Calculated properties

Pd2AlSn3 (Pn-3m) by PET-OMat-S (machine-learned potential) => ω_max(Γ) of the simulation cell 178.3 cm^-1, enthalpy of mixing ΔH_mix from the Fm-3m end members PdAl2 and PdSn2 23.32 meV atom⁻¹
Si5C (P3m1), on the lattice of Ge5C by DFT-r2SCAN => lowest zone-center optical phonon frequency (negative if imaginary) 120.4 cm^-1
Ag3PoF (Pm-3m) by HLE17 => near-Fermi-level density of states (DOS, window half-width ≈ 0.4 eV) 0.105 states/eV per atom
CuAl3N2S2 (P-4m2) by HISS (remark: doubtful) => harmonic average of the effective mass of holes over crystal directions 1.079 m₀
HP1-SiS2 (P2_1/c), +0.8% uniaxial strain along [010] by PET-OMat-S+D3(BJ) (machine-learned potential) => lowest zone-center optical phonon frequency (negative if imaginary) 82.24 cm^-1
Bi2CrAlO6 (R3) by SevenNet-l3i5 (machine-learned potential) (remark: without LO-TO splitting) => ω_max(Γ) 666 cm^-1
CaYCu4 (F-43m) by DFT-PBEsol (remark: without LO-TO splitting) => ω_max(Γ) 216 cm^-1
ZrTi2SnS8 (P2/m), -0.75% biaxial strain in the (001) plane by HSE06+D3(BJ) => theoretical VBM–CBM gap 0.72 eV
RbZnLuBr6 (P312) by DFT-PBEsol => theoretical E_g^dir 3.360 eV
AgHg2GaTe4 (I-42m) by HSEsol+SOC => theoretical VBM–CBM gap 0.19 eV
PdAl2 (Fm-3m), +3.6% biaxial strain in the (001) plane by MEAM (force field) (remark: without LO-TO splitting) => ω_max(Γ) 359 cm^-1
TaSi2C3 (P3m1), +1% uniaxial strain along [0001] by LDA+SOC => near-Fermi-level density of states (DOS, window half-width ≈ 0.2 eV) 0.427 states/eV per atom
Hf2ZrTi3N6 (C2/m), -0.8% uniaxial strain along [100] by DFT-r2SCAN => largest Hf–ligand distance in the first coordination shell 2.224 Å, avg. transverse strain ε_T 0.202 %
Ag4SiGeO6 (Cm) by BLYP (remark: doubtful: it includes the strain energy of another functional's geometry) => heat of formation -1.08 eV atom⁻¹
YGaO3 (R3c) by BLYP (remark: doubtful: it includes the strain energy of another functional's geometry) => enthalpy of mixing ΔH_mix from the R-3c end members Ga2O3 and Y2O3 43.76 meV atom⁻¹
KSrSb (P6_3/mmc) by DFT (LDA) => harmonic average of the effective mass of holes over crystal directions 0.131 m₀
TlSe3Cl (R3m) by DFT-HSE06 => theoretical VBM–CBM gap 1.93 eV
Ca2Au (Cmce), +0.5% uniaxial strain along [100] by rMS-RPBEl => near-Fermi-level density of states (DOS, window half-width ≈ 0.2 eV) 0.760 states/eV per atom
In3GaP4 (P-4m2) by DFT-PBEsol => heat of formation -0.24 eV atom⁻¹
Al2Si2O7 (C2/m) by DFT-PBEsol => harmonic average of the effective mass of holes over crystal directions 1.970 m₀, Voigt–Reuss–Hill shear modulus 79.70 GPa, VRH Young's modulus 211.0 GPa, ω_max(Γ) of the simulation cell 1216 cm^-1, Poisson's ratio (Voigt–Reuss–Hill average) 0.324, polycrystalline longitudinal sound velocity 9.450 km/s
Cd2SeS (P-4m2), 4 + 4 superlattice by DFT-r2SCAN => phonon thermal conductivity κ_ph in the plane normal to c at 300 K 6.326 W/m·K
Zr2Co (I4/mcm) by HISS => average volume per atom 18.3 A^3/atom; vs lab value: volume = 18.62 Å³/atom (diffraction)
Mg5ZnO6 (P4/mmm) by DFT-PBEsol => theoretical VBM–CBM gap 2.75 eV
IrNiCuAl (F-43m) by DFT-HSE06 => B_0 210 GPa
Sc6NiRu2Ir3 (C2/m), +3% uniaxial strain along [010] by mBEEF => near-Fermi-level density of states (DOS, window half-width ≈ 0.4 eV) 0.348 states/eV per atom, elastic strain energy 9.254 meV atom⁻¹, applied uniaxial stress (σ > 0 for tension) 5.864 GPa
KAlO2 (P-3m1) by DFT-r2SCAN => lowest zone-center optical phonon frequency (negative if imaginary) 111.7 cm^-1, average lattice thermal conductivity at 300 K 17.53 W/m·K, phonon thermal conductivity κ_ph in the plane normal to c at 300 K 19.28 W/m·K, lattice thermal conductivity in the c direction at 300 K 14.02 W/m·K, isotropic average of the lattice thermal conductivity tensor at 300 K in the absence of isotopic disorder 17.66 W/m·K
TiS3 (P21/m) by r²SCAN+D3(BJ) => avg. distance from Ti to its 8 NNs 2.515 Å
InGa4P5 (R3m), +2% uniaxial strain along [0001] by DFT-r2SCAN => average volume per atom 21.6 A^3/atom
BaSr3H4P4 (Imm2) by DFT-PBEsol (remark: without LO-TO splitting) => ω_max(Γ) 2404 cm^-1
tetragonal BaTiO3 (P4mm), -1.6% biaxial strain in the (110) plane by DFT-r2SCAN => a-axis lattice constant 3.957 Å, c 4.047 Å, density 6.113 g/cm3, mean nearest-neighbor separation 2.082 Å, shortest Ti–neighbor distance in the first coordination shell 1.840 Å; vs lab value: unstrained BaTiO3 (perovskite, P4mm): density = 6.02 g/cm³; unstrained BaTiO3 (tetragonal perovskite (E2_1), P4mm): a = 4, c = 4.03 Å
monoclinic HfO2 (P2_1/c), -2.4% uniaxial strain along [100] by PET-MAD-S 1.6 (machine-learned potential) => average lattice thermal conductivity at 300 K 13.01 W/m·K, isotropic average of the lattice thermal conductivity tensor at 300 K in the absence of isotopic disorder 13.07 W/m·K; vs lab value: unstrained HfO2 (monoclinic, P21/c): thermal conductivity = 1.14 W/(m K)
MgSc2Pd3 (P4/mmm) by PET-OMat-S (machine-learned potential) => average volume per atom 17.6 A^3/atom